CaMg2P2O8 (P-3), at the lattice parameters of SrMg2P2O8 by r2SCAN (remark: without LO-TO splitting) → highest phonon wavenumber at q = 0 (without LO–TO splitting) 1160 1/cm
TaPt5 (Cmmm) by r2SCAN (remark: without LO-TO splitting) → highest phonon wavenumber at q = 0 (without LO–TO splitting) 178 1/cm
Mn4Al3Si (P4/mmm), (001) biaxial strain, ε = +1.5% by PBEsol (remark: without LO-TO splitting) → highest phonon wavenumber at q = 0 (without LO–TO splitting) 361 1/cm
KLiO (Cmce) by r2SCAN (remark: without LO-TO splitting) → highest phonon wavenumber at q = 0 (without LO–TO splitting) 677 1/cm
ordered HgSe0.75Te0.25 (R3m), +2.4% biaxial strain parallel to (11-20), zero out-of-plane strain by r2SCAN (remark: without LO-TO splitting) → highest phonon wavenumber at q = 0 (without LO–TO splitting) 158 1/cm
NaLiCdO2 (P3m1), (11-20) biaxial strain, ε = +3% by r2SCAN (remark: without LO-TO splitting) → highest phonon wavenumber at q = 0 (without LO–TO splitting) 495 1/cm
PbGe2F6 (C2/m) by r2SCAN (remark: without LO-TO splitting) → highest phonon wavenumber at q = 0 (without LO–TO splitting) 538 1/cm
WVS3Se (P3m1) by r2SCAN+D3(BJ) (remark: without LO-TO splitting) → highest phonon wavenumber at q = 0 (without LO–TO splitting) 441 1/cm
Ba2MgCd3Ge4 (C222), +1% biaxial strain parallel to (001), zero out-of-plane strain by PET-OMAD-S (machine-learned potential) (remark: without LO-TO splitting) → highest phonon wavenumber at q = 0 (without LO–TO splitting) 225 1/cm
ZrAuZn2 (F-43m) by PET-OMAD-S (machine-learned potential) (remark: without LO-TO splitting) → highest phonon wavenumber at q = 0 (without LO–TO splitting) 191 1/cm
Ag3VTe4 (P-43m) by PBEsol (remark: without LO-TO splitting) → highest phonon wavenumber at q = 0 (without LO–TO splitting) 256 1/cm
Mg2CdZn3Se6 (P3m1) by PBEsol (remark: without LO-TO splitting) → highest phonon wavenumber at q = 0 (without LO–TO splitting) 326 1/cm
NiAs-type magnesium selenide (P63/mmc), (0001) biaxial strain, ε = -0.75% by r2SCAN (remark: without LO-TO splitting) → highest phonon wavenumber at q = 0 (without LO–TO splitting) 376 1/cm
wurtzite cadmium telluride (P63mc), shear strain of +1.5% between the [11-20] and [1-100] directions by r2SCAN (remark: without LO-TO splitting) → highest phonon wavenumber at q = 0 (without LO–TO splitting) 142 1/cm [observed: unstrained CdTe (F-43m): highest zone-centre phonon 141 cm⁻¹ (Raman scattering)]
ScRhCuSi2 (I-4m2) by PBEsol (remark: without LO-TO splitting) → highest phonon wavenumber at q = 0 (without LO–TO splitting) 495 1/cm
Rb2SrSnS4 (I-42m) by PBEsol (remark: without LO-TO splitting) → highest phonon wavenumber at q = 0 (without LO–TO splitting) 322 1/cm